DFT results

Q: What does r²SCAN give for Pb7Se3Te4 (R-3m) (-0.8% uniaxial strain along [0001])?
A: The lattice constant a is 4.526 Å, the lattice constant c is 76.68 Å, the density is 8.050 g/cm³, the mean distance to the nearest neighbour is 3.159 Å, the shortest distance from Se to its first shell of neighbours is 3.110 Å and the longest distance from Se to its first shell of neighbours is 3.113 Å.

Task: estimate the r²SCAN result for FeBi2 (I4/mcm) (parallel (FM) spin order).
Answer: magnetic moment 0.85 μB/atom

Q: What does HSE06 give for Sr4ZnCdSi4O2S12 (P-4) (uniaxial strain ε = +1% along [100])?
A: The electron effective mass is 0.36 m_e.

Task: estimate the vdW-DF3-opt2 result for PdSe (R-3m).
Answer: formation energy -0.21 eV/atom

Task: estimate the v2-sregTM result for CuPt-ordered In2AsSb (R3m) (remark: doubtful).
Answer: density of states within about 0.2 eV of the Fermi level 0.030 states/eV per atom

Task: estimate the rev-vdW-DF2 result for HfTi5C4 (P3m1).
Answer: density of states within about 0.2 eV of the Fermi level 0.329 states/eV per atom

Q: What does HSE06 give for HgAs2 (Pna2_1)?
A: The calculated band gap is 0.92 eV.

Task: estimate the PBEsol result for ZrTiN2 (C2) ((010) plane strained biaxially by -3%).
Answer: calculated band gap 0.00 eV

Q: What does HSE03 give for Sr2La2ZnW2O12 (R-3)?
A: The calculated smallest direct gap is 4.501 eV.

Task: estimate the PET-OMat-S (machine-learned potential) result for Ti8Fe2InGa5 (I4/mmm) (remark: without LO-TO splitting).
Answer: highest zone-center phonon 293 cm-1

Task: estimate the r²SCAN result for Pb2Cd3SeTe4 (I4mm) (at 3 GPa).
Answer: density of states within about 0.2 eV of the Fermi level 0.168 states/eV per atom

Q: What does PBEsol give for Ti2SnN (P6_3/mmc)?
A: The density of states within about 0.2 eV of the Fermi level is 0.745 states/eV per atom.

Q: What does EAM (force field) give for TaAu2 (Immm) (remark: doubtful: it relaxed to a cell whose proportions differ from the given one's by over 8%)?
A: The lowest optical phonon at the zone centre (negative if imaginary) is 40.65 cm⁻¹.

Task: estimate the PBEsol result for RuAl2 (Fm-3m).
Answer: volume 16.4 Å³/atom

Task: estimate the MACE-MPA-0 (machine-learned potential) result for Zr2Pt7 (C2/m) (remark: without LO-TO splitting).
Answer: highest zone-center phonon 259 cm-1

Q: What does r²SCAN give for KLiCrO4 (I-4) ((001) plane strained biaxially by -1%)?
A: The volume is 17.4 Å³/atom.
In experiments on unstrained KLiCrO4 (Pna21), the volume is 15.01 Å³/atom (diffraction).

Q: What does SOGGA give for Ru7Mo3 (P-6m2) (lattice fixed to that of Ru7Co3)?
A: The density of states within about 0.2 eV of the Fermi level is 0.805 states/eV per atom.

Task: estimate the PBEsol+DMFT result for MnCo2 (Fd-3m).
Answer: largest lasting moment of a d shell in the paramagnet 3.712 μB and largest instantaneous moment of a d shell 3.840 μB

Q: What does HSE06 give for Ga6AlPSb6 (Imm2)?
A: The lattice constant a is 4.275 Å, the lattice constant b is 29.94 Å, the lattice constant c is 6.029 Å, the density is 5.194 g/cm³, the mean distance to the nearest neighbour is 2.575 Å and the shortest distance from P to its first shell of neighbours is 2.401 Å.

Q: What does LDA give for URuGa5 (P4/mmm)?
A: The magnetic moment is 0.00 μB/atom.

Q: What does PET-OMat-S (machine-learned potential) give for LiYbCu2P2 (P-3m1)?
A: The formation energy is -0.80 eV/atom.

Task: estimate the WC result for Ti2AlC MAX phase (uniaxial strain ε = -1% along [0001]).
Answer: density of states within about 0.2 eV of the Fermi level 0.340 states/eV per atom

Q: What does LAK give for PbCdSTe (R3m) (remark: doubtful: it includes the strain energy of another functional's geometry)?
A: The formation energy is -0.56 eV/atom.

Task: estimate the HSE06 result for Mg2NiPdO6 (R3).
Answer: calculated band gap 2.84 eV

Task: estimate the PBEsol result for K4Zn4As2BiSb (I4mm).
Answer: formation energy -0.34 eV/atom

Q: What does PBEsol give for Ca2Fe2Pb2C (C2/m) (-4.5% biaxial strain in the (001) plane)?
A: The volume is 18.9 Å³/atom.

Q: What does r²SCAN+D3(BJ) give for TaW3S7Te (P3m1)?
A: The volume is 19.1 Å³/atom.

Q: What does r²SCAN give for CsH5P2O8 (P-1) ((100) plane strained biaxially by -1.5%)?
A: The calculated smallest direct gap is 6.417 eV.

Q: What does HSE06 give for Ba2MnZn2As2O2 (I4/mmm) (ferromagnetic order)?
A: The magnetic moment is 0.55 μB/atom.

Task: estimate the TASK result for PbCu2SiTe4 (I222).
Answer: hole mass (harmonic mean over directions) 0.649 m_e

Q: What does r²SCAN+D3(BJ) give for TaNbS4 (R3m)?
A: The formation energy is -1.27 eV/atom.

Q: What does PBEsol give for Ti2TaW6 (C2/m)?
A: The bulk modulus is 256 GPa.